Calculated properties

Gd2Mo3O12 (space group Pba2) by DFT (r2SCAN) -> density 4.53 g/cm³, energy above competing phases 9 meV/atom, cohesive energy 6.16 eV/atom [measured: Gd2Mo3O12 (phase not stated): density 4.6 g/cm³]
monoclinic AlBe4LiN4 (space group C2/m, no. 12), nitrogen vacancy defect (Vac_N) by the study of a defect in DD-RSH-CAM (on r2SCAN's structures) -> anion vacancy's donor level below the conduction-band bottom, by DD-RSH-CAM 1.41 eV, defect's acceptor level by DD-RSH-CAM, above the valence-band top 4.85 eV, defect's deepest level by DD-RSH-CAM, from the nearer band edge 1.78 eV
defect chalcopyrite mercury thiogallate (space group I-4, no. 82), interstitial hydrogen atom (H_i) by r2SCAN, against HSE06's band edges -> interstitial hydrogen's donor level below the conduction-band bottom 0.05 eV, defect's acceptor level, above the valence-band top 2.61 eV, defect's deepest level, from the nearer band edge 0.05 eV
tetragonal CN4Ti8 (space group P-4m2, no. 115) by DFT (r2SCAN) -> theoretical band gap 0.00 eV
(0 1 1) orthorhombic B2BaIr surface (space group Amm2, no. 38) by DFT (r2SCAN) -> surface energy 0.80 J/m²
Mg2Pt (space group I4/mmm), (105) surface by DFT (r2SCAN) -> work function 3.56 eV
monoclinic Cl12Hg3Li2Pb (space group C2/m, no. 12) by HSE06+D3 -> density 4.67 g/cm³
rhombohedral lead iodide (space group R3m, no. 160) by r2SCAN+rVV10 -> net magnetic moment 0.00 μB per atom
tetragonal Be2Cu2Rh (space group P4/mmm, no. 123) by DFT (r2SCAN) -> formation energy -0.33 eV per atom
tetragonal iodine pentafluoride (space group I4, no. 79) by vdW-DF-cx -> volume 17.0 Å³ per atom [measured: IF5 (C2/c): volume 15.91 Å³/atom (diffraction)]
hexagonal osmium diboride by DFT (r2SCAN) -> net magnetic moment 0.00 μB per atom
orthorhombic InLuO4Sr (space group Pnma, no. 62) by hybrid DFT (HSE06) -> theoretical band gap 4.58 eV
triclinic B2F6H2Mg (space group P1, no. 1) by DFT (r2SCAN) -> formation energy -2.48 eV per atom
(1 1 0) cubic AgY surface (space group Pm-3m, no. 221) by DFT (r2SCAN) -> work function 3.35 eV
Na2HfO3 (space group C2/c) by DFT (r2SCAN) -> volume 12.2 Å³ per atom
NaCuO2 (space group C2/m) by DFT-PBEsol -> density 4.26 g/cm³
(11-21) hexagonal HoInPd surface (space group P-62m, no. 189) by RPBE -> adsorption energy of N by RPBE -0.74 eV
monoclinic tin tetrachloride (space group P2_1/c, no. 14) by TASK -> theoretical band gap 2.96 eV
orthorhombic potassium cadmium trichloride (space group Pnma, no. 62) by hybrid DFT (HSE06) -> theoretical band gap 5.07 eV
aluminum-doped 4H-SiC with a doping concentration of 10^20.2 cm⁻³, grown at 1800 °C, an anion share of 0.8 and a hydrogen pressure of 10^0 bar by VASP (PBEsol with hybrid band edges) (remark: hydrogen from H2 or its compound with the anion, whichever gives it the lower chemical potential; in holes, at the solubility limit) -> log10 of the doping limit per cm³ 17.24
monoclinic GaPt3Rh2 (space group C2/m, no. 12) by DFT (r2SCAN) -> volume 14.6 Å³ per atom
tetragonal Ga2Zr3 (space group P4/mbm, no. 127) by DFT (r2SCAN) -> bulk modulus 116 GPa
rhombohedral Hg2N4Zr5 (space group R-3m, no. 166) by DFT (r2SCAN) -> volume 14.8 Å³ per atom
H in Mo–50 ppm Ti at 100 °C and −1.5 GPa by DFT-PBE (remark: positive pressure is hydrostatic tension) -> migration barrier 0.120 eV, trap's binding energy 0.208 eV